First-principles data

* Mg2SiO4 (dimagnesium silicate) (space group P-3m1, no. 164), +3% biaxial strain in the (10-10) plane, other dimensions held: PET-OMat-S+D3(BJ) (machine-learned potential) lowest ω_opt(Γ) (< 0 if imaginary) 138.7 1/cm
* AlIrTi (space group P3m1, no. 156): DFT-PBE ΔE_f -0.43 eV atom⁻¹
* ZrTiO4 (space group Pmma): DFT-PBEsol calculated lowest direct band-gap energy E_dir 2.193 eV [lab value: ZrTiO4 (alloy, Pbcn): band gap 3.65 eV (diffuse reflectance at room temperature)]
* V3W2C5 (space group I-4m2, no. 119): PET-MAD-S 1.6 (machine-learned potential) ΔE_f 0.14 eV atom⁻¹
* Mg2PI (space group P3m1, no. 156): PBE+D3(BJ) density 2.949 g/cm³, average nearest-neighbour interatomic distance 2.535 Å, unit-cell edge length a 4.287 Å, lattice constant c 7.305 Å, average distance from the Mg site to the atoms in its nearest-neighbour shell 2.454 Å
* RhRu3 (space group P-6m2, no. 187), -0.5% biaxial strain in the (0001) plane: PET-MAD-S 1.6 (machine-learned potential) mean atomic volume 13.5 Å³ per atom
* Ge3Si2C3 (space group Pm), +0.8% biaxial strain in the (100) plane: MACE-MPA-0 (machine-learned potential) strain energy 0.882 meV per atom, mean biaxial stress (tension positive) 1.227 GPa
* Rb2K4Ni2O5 (space group P42/mnm): PBE+U total magnetic moment per atom 0.00 μ_B/atom
* BaGeO2, sheet, on the lattice of PbGeO2: hybrid DFT (HSE06) calculated lowest direct band-gap energy E_dir 2.825 eV
* Na3OCl (space group Pm-3m, no. 221): hybrid DFT (HSE06) calculated lowest direct band-gap energy E_dir 3.778 eV
* ZnMgO2 (space group Pmc21, no. 26), +1% uniaxial strain along [100]: DFT-PBEsol unit-cell edge length a 3.303 Å, lattice parameter b 5.585 Å, lattice constant c 5.142 Å, density 4.261 g/cm³, average nearest-neighbour interatomic distance 1.970 Å, smallest first-neighbour distance of oxygen 1.966 Å
* AgNi2SbO4 (space group P4/nmm): PBE+U total magnetic moment per atom 0.50 μ_B/atom
* InP (space group P63/mmc): AM05 N(E) within ~0.2 eV of E_F 0.374 states/eV per atom, mean Fermi velocity ⟨v_F⟩ 6.615 10⁵ m/s
* Li3Bi (trilithium bismuthide) (space group P63/mmc, no. 194), +0.8% uniaxial strain along [11-20]: DFT (LDA) strain energy 0.244 meV per atom, stress along the uniaxial loading direction (positive for tension) 0.558 GPa
* Pb5SeTe4 (space group C2/m, no. 12): DFT-PBE ΔE_f -0.44 eV atom⁻¹
* Mg2Zn3O5 (space group R3m): MACE-MPA-0 (machine-learned potential) elastic stiffness coefficient c44 38.01 GPa, Voigt-Reuss-Hill Poisson ratio ν_VRH 0.339, polycrystalline longitudinal sound velocity 6.492 km s⁻¹, transverse elastic wave velocity in the polycrystal 3.201 km s⁻¹, Debye temperature Θ_D from the average sound velocity 462.9 K
* NbP (niobium monophosphide) (space group I41md, no. 109): DFT (r2SCAN) (remark: doubtful) elastic stiffness coefficient c44 99.51 GPa, Voigt-Reuss-Hill Poisson ratio ν_VRH 0.263, polycrystalline longitudinal sound velocity 7.296 km s⁻¹, transverse elastic wave velocity in the polycrystal 4.139 km s⁻¹, Debye temperature Θ_D from the average sound velocity 544.0 K [lab value: C44 109 GPa (tetragonal non-centrosymmetric, single crystal, 77 K, ultrasound pulse-echo)]
* WHfS4 (space group C2/m, no. 12): optB88-vdW N(E) within ~0.2 eV of E_F 0.507 states/eV per atom
* NiPdSi2 (space group P21, no. 4), -0.75% uniaxial strain along [001]: TPSS N(E) within ~0.2 eV of E_F 0.304 states/eV per atom
* PdTiSi2 (space group P21/m, no. 11): DFT-PBE smallest first-neighbour distance of titanium 2.584 Å, longest Ti bond length in the first coordination shell 2.772 Å
* Al4In4N5P3 (space group Pm, no. 6): PET-OMat-S (machine-learned potential) lowest ω_opt(Γ) (< 0 if imaginary) 56.78 1/cm
* NiCo3Fe4 (space group Cmmm, no. 65), +1.5% uniaxial strain along [010], other dimensions held: MEAM (force field) strain energy 1.840 meV per atom, stress along the uniaxial loading direction (positive for tension) 3.334 GPa
* In3GaTe4, sheet, +4.5% biaxial strain in its plane: HSE06@PBE calculated E_g 1.07 eV
* NaKCl2 (space group P-3m1, no. 164), +1.5% biaxial strain in the (0001) plane, other dimensions held: DFT-PBE lowest ω_opt(Γ) (< 0 if imaginary) 83.04 1/cm, mean electronic dielectric constant ε_∞ 2.368
* antifluorite Mg2Sn (space group Fm-3m): PET-OMat-S (machine-learned potential) bulk modulus 38 GPa [lab value: bulk modulus 41.66 GPa (298 K, adiabatic)]
* K2HgAs (space group P63/mmc), +2% biaxial strain in the (10-10) plane: PET-MAD-S 1.6 (machine-learned potential) mean atomic volume 32.1 Å³ per atom
* Ir6YCeB4 (space group P6/mmm, no. 191): DFT-PBEsol ΔE_f -0.68 eV atom⁻¹
* GeSi7 (space group R3, no. 146): DFT (LDA) mean atomic volume 17.9 Å³ per atom
* Nb2Ti7 (space group P-6m2, no. 187), -0.8% uniaxial strain along [0001]: DFT-PBE N(E) within ~0.2 eV of E_F 1.304 states/eV per atom, strain energy 0.968 meV per atom, stress along the uniaxial loading direction (positive for tension) -1.643 GPa
* Al2SeS, sheet, on the lattice of Ga2SeS: PBE0@PBE calculated lowest direct band-gap energy E_dir 4.103 eV
* Ga3InN4 (space group Cm, no. 8), -3% biaxial strain in the (100) plane: DFT (LDA) strain energy 28.19 meV per atom, mean biaxial stress (tension positive) -12.61 GPa
* tetragonal strontium magnesium tungstate, -2% biaxial strain in the (001) plane: DFT (r2SCAN) (remark: without LO-TO splitting) maximum zone-center phonon frequency (no LO-TO splitting) 871 1/cm [lab value: unstrained Sr2MgWO6 (I4/m): highest zone-centre phonon 857 cm⁻¹ (powder, Raman)]